r2SCAN+U+V predicts that MoBr2Cl (Fddd) (element: Mo) has a mean U_LR (r2SCAN) of 3.40 eV and a r2SCAN linear-response inter-site V averaged over the ligands of 0.21 eV. r2SCAN predicts that PtIr3YLa (R-3m) has a magnetization M of 0.00 μB per atom. r2SCAN predicts that NiMnNa2P2 (P4/nmm) has a largest atom-resolved magnetic moment of 3.70 μ_B, a μ0M of 0.00 T, an absolute spin polarisation at the Fermi level of 0.0 % and an energy gain of the FM state over the most stable alternative spin configuration of -535 meV per magnetic atom. r2SCAN gives TiLi2SiO5 (P4/nmm) an EST (electron) of 1.03 eV and an energy of the self-trapped electron level below the conduction band edge of 2.30 eV. r2SCAN predicts that ReAgO4 (Imma) (spin-unpolarized) has a mean atomic volume of 15.4 Å3/atom. In the lab, ReAgO4 (I41/a) shows a volume of 14.18 Å³/atom (297 K, diffraction). r2SCAN+U gives AlMnBeO4 (P2_1) a mean atomic volume of 8.8 Å3/atom. r2SCAN gives Fe6GaAl (P4/mmm) a crystallographic density Dx of 7.42 g/cc, a signed distance to the hull of all other phases (positive above) of 4 meV per atom, a cohesive energy of the solid of 4.45 eV/atom and a density of states at the Fermi energy of 0.40 per eV per atom. PBEsol, Reuss's bound at 300 K gives LaLiB2O5 (C222_1) a PBEsol Reuss bulk modulus KR at 300 K of 73 GPa. PBE predicts that Ga4Hf (I4/mmm) has a mean atomic volume of 17.9 Å3/atom. PBE gives Mg2NbN3 (C2/c) a crystallographic density Dx of 4.83 g/cc, a signed distance to the hull of all other phases (positive above) of 43 meV per atom and a cohesive energy of the solid of 5.28 eV/atom. r2SCAN gives CoLiCsS2 (P2_1/c) a magnetization M of 0.00 μB per atom. r2SCAN predicts that CaZn2Sb2 (P-3m1) has a formation enthalpy of -0.57 eV/atom. r2SCAN predicts that GaNi3Mg2O8 (C2/m) has a calculated Eg of 0.00 eV. r2SCAN gives LaK6Sb3 (C2/m) a magnetization M of 0.00 μB per atom. r2SCAN predicts that BaRhSb (P213) has a magnetization M of 0.00 μB per atom. r2SCAN+U gives WScO4 (Cm) a crystallographic density Dx of 6.90 g/cc. r2SCAN gives CsTlTe2 (I-4m2) a magnetization M of 0.00 μB per atom. r2SCAN+U predicts that Ac2CrYO6 (P2_1/c) has a largest atom-resolved magnetic moment of 2.45 μ_B, a μ0M of 0.00 T and an energy gain of the FM state over the most stable alternative spin configuration of -3 meV per magnetic atom. PBEsol gives ScLuCaO4 (Cmc2_1) a crystallographic density Dx of 6.21 g/cc. r2SCANh gives Li3BN2 (C2/m) a calculated Eg of 4.32 eV. PBEsol against the same mixture gives HgAgAsTe3 (Cc) (compare: mixture) an energy above the competing phase assemblage at the GGA-PBEsol level of 36 meV per atom. r2SCAN predicts that UB2C (R-3m) has a formation enthalpy of -0.49 eV/atom. r2SCAN+rVV10 predicts that SnZnLi5Sb (R3m) has a mean atomic volume of 17.0 Å3/atom. r2SCAN+rVV10 gives MgCsAs (P4/nmm) a crystallographic density Dx of 4.25 g/cc and a cohesive energy of the solid of 2.74 eV/atom. HSE06 predicts that Rb2O (P6_3/mmc) has a calculated Eg of 3.03 eV. r2SCAN+U predicts that Mn2MgSrO6 (Pmn2_1) has a mean atomic volume of 10.2 Å3/atom. r2SCAN predicts that RhCaF7 (Imma) has a crystallographic density Dx of 2.94 g/cc, a signed distance to the hull of all other phases (positive above) of 25 meV per atom and a cohesive energy of the solid of 3.94 eV/atom. r2SCAN+D3 predicts that LaBaO2Br (Cmmm) has a crystallographic density Dx of 5.35 g/cc and a signed distance to the hull of all other phases (positive above) of 49 meV per atom. r2SCAN predicts that CuMnCa2Si2 (Pccm) has a largest atom-resolved magnetic moment of 3.54 μ_B, a μ0M of 0.00 T, an absolute spin polarisation at the Fermi level of 0.0 % and an energy gain of the FM state over the most stable alternative spin configuration of -11 meV per magnetic atom. r2SCAN predicts that Ni5PdSbTe2 (I4mm) has a crystallographic density Dx of 8.87 g/cc, a cohesive energy of the solid of 4.01 eV/atom and a density of states at the Fermi energy of 0.50 per eV per atom. r2SCAN gives MoTaSr2O6 (Fm-3m) a mean atomic volume of 13.1 Å3/atom. r2SCAN predicts that MnSrNa3O5 (P1) has a formation enthalpy of -1.98 eV/atom.